First-principles data

With HSE06 hybrid DFT, we obtain for Ca3AlGa2Si2TaO14 in C2, monoclinic a density of 4.408 g/cm³, a mean distance to the nearest neighbour of 1.806 Å, a lattice constant a of 14.05 Å, a lattice constant b of 8.088 Å, a lattice constant c of 4.957 Å and a β of the conventional cell of 90.44 °.
With r2SCAN meta-GGA, we obtain for Zr2Nb2CN3 in P4mm, tetragonal a density of 7.579 g/cm³, a mean distance to the nearest neighbour of 2.209 Å, a lattice constant a of 3.191 Å, a lattice constant c of 9.089 Å and a mean distance from the Zr site to its 6 nearest neighbours of 2.267 Å.
With r2SCAN meta-GGA, we obtain for Na2InAsIBr5 in P1, triclinic a density of 3.849 g/cm³, a mean distance to the nearest neighbour of 2.792 Å, a lattice constant a of 7.402 Å, a lattice constant b of 7.409 Å, a lattice constant c of 8.000 Å and a mean distance from the As site to its 6 nearest neighbours of 2.721 Å.
With DFT (PBEsol), we obtain for BaAgSn in P-6m2, hexagonal a density of 6.792 g/cm³, a mean distance to the nearest neighbour of 3.091 Å, a lattice constant a of 4.961 Å, a lattice constant c of 4.174 Å and a mean distance from the Ag site to its 3 nearest neighbours of 2.864 Å.
With r2SCAN meta-GGA, we obtain for K2PtSe2 in Cmc21 a density of 5.139 g/cm³, a mean distance to the nearest neighbour of 2.807 Å, a lattice constant a of 3.773 Å, a lattice constant b of 11.98 Å, a lattice constant c of 12.33 Å and a mean distance from the Se site to its 2 nearest neighbours of 2.492 Å.
With r2SCAN meta-GGA, we obtain for FePd3Al4 in P4/mmm, tetragonal a density of 7.439 g/cm³, a mean distance to the nearest neighbour of 2.573 Å, a lattice constant a of 2.962 Å, a lattice constant c of 12.29 Å and a mean distance from the Pd site to its 8 nearest neighbours of 2.641 Å.
Calculations on La3CuN in P4/mmm with r2SCAN meta-GGA yield a density of 6.948 g/cm³, a mean distance to the nearest neighbour of 2.617 Å, a lattice constant a of 3.801 Å, a lattice constant c of 8.176 Å and a mean distance from the Cu site to its 8 nearest neighbours of 3.169 Å.
With HSE06 hybrid DFT, we obtain for ordered Rb0.5Cs0.25K0.25AgS in C2/m, monoclinic a density of 4.499 g/cm³, a mean distance to the nearest neighbour of 2.856 Å, a lattice constant a of 21.22 Å, a lattice constant b of 4.393 Å, a lattice constant c of 7.642 Å and a β of the conventional cell of 110.8 °.
Calculations on VGaF3 in Pm-3m, cubic with HSE06 hybrid DFT yield a density of 4.141 g/cm³, a mean distance to the nearest neighbour of 2.244 Å, a lattice constant a of 4.146 Å and a mean distance from the Ga site to its 12 nearest neighbours of 2.931 Å.
Calculations on ZrPd2Ga in Fm-3m, cubic with r2SCAN meta-GGA yield a density of 9.406 g/cm³, a mean distance to the nearest neighbour of 2.778 Å, a lattice constant a of 6.415 Å and a mean distance from the Ga site to its 8 nearest neighbours of 2.778 Å. Experiment gives it a = 6.375 Å (polycrystal, powder XRD).
With r2SCAN meta-GGA, we obtain for SrLu2O4 in Cmcm a density of 8.451 g/cm³, a mean distance to the nearest neighbour of 2.234 Å, a lattice constant a of 3.295 Å, a lattice constant b of 10.91 Å, a lattice constant c of 10.97 Å and a mean distance from the Lu site to its 6 nearest neighbours of 2.252 Å.
With r2SCAN meta-GGA, we obtain for ZrAuInSn in Pmmm, orthorhombic a density of 10.38 g/cm³, a mean distance to the nearest neighbour of 3.010 Å, a lattice constant a of 4.165 Å, a lattice constant b of 4.347 Å, a lattice constant c of 4.608 Å and a mean distance from the In site to its 12 nearest neighbours of 3.094 Å.